First-principles data

L10 FePt (P4/mmm), +2% uniaxial strain along [100] by HSE06 → mean atomic volume 14 A^3/atom; vs expt.: unstrained FePt (P4/mmm): volume = 13.80 Å³/atom (diffraction)
RuIrNi2Si8 (P4/mmm) by HSE06 (remark: without LO-TO splitting) → highest Γ-point phonon frequency 435 cm-1
CoAlGe (P4/nmm), +1% isotropic strain within the (110) plane by PET-OMat-S (machine-learned potential) → strain energy per atom 2.291 meV atom⁻¹, mean in-plane stress (negative in compression) 2.475 GPa
KGaTe2 (I-42d) by HSE06 → mean atomic volume 37 A^3/atom